Simulation summary

Q: What does MS-B86bl give for VWIrRh₅ (Amm2)?
A: The V/N is 13.8 Å³ per atom.

Task: estimate the DFT-PBEsol result for Y₄C₂Te (R-3m).
Answer: V/N 22.3 Å³ per atom

Task: estimate the DFT-PBEsol result for Rb₂WClI₂Br₃ (Fmm2).
Answer: V/N 33.1 Å³ per atom

Task: estimate the PET-OMAD-S (machine-learned potential) result for Ga6Al4As3NP6 (C2).
Answer: V/N 19.7 Å³ per atom

Q: What does SevenNet-0 (machine-learned potential) give for WMo2Cr (P4/mmm)?
A: The V/N is 15.0 Å³ per atom.

Task: estimate the r2SCAN+SOC result for Fr₃Cu₃Sb₂ (R-3m).
Answer: V/N 36.6 Å³ per atom

Task: estimate the SevenNet-0 (machine-learned potential) result for Hf₄InSn (P4/mcc).
Answer: V/N 22.7 Å³ per atom

Q: What does DFT-PBEsol give for SnHg₃Mg₄S₆Te₂ (I4mm)?
A: The V/N is 22.8 Å³ per atom.

Task: estimate the DFT-HSE06 result for CdZn₂S₂Te (P3m1).
Answer: V/N 24.7 Å³ per atom

Q: What does DFT-PBEsol give for SrAl (C2/m)?
A: The V/N is 35.7 Å³ per atom.

In the lab, NaO4I (I41/a) shows a volume of 14.18 Å³/atom (diffraction).
Task: estimate the DFT-PBEsol result for NaO₄I (C2/c) (remark: doubtful: it relaxed to a cell whose proportions differ from the given one's by over 8%).
Answer: V/N 13.9 Å³ per atom

Task: estimate the DFT-HSE06 result for Au₈Sn (I4/mmm).
Answer: V/N 18.1 Å³ per atom

Experiment gives GaN (P63mc) a volume of 11.52 Å³/atom (diffraction).
Q: What does DFT-PBEsol give for B1 GaN?
A: The V/N is 9.4 Å³ per atom.

Task: estimate the DFT-PBEsol result for Sc₂MgGa (Fm-3m).
Answer: V/N 19.7 Å³ per atom

Task: estimate the HSE06+D3 result for Hf3S4Se2 (P31m).
Answer: V/N 23.7 Å³ per atom

Task: estimate the DFT-r2SCAN result for TaNb2 (Cmmm).
Answer: V/N 18.0 Å³ per atom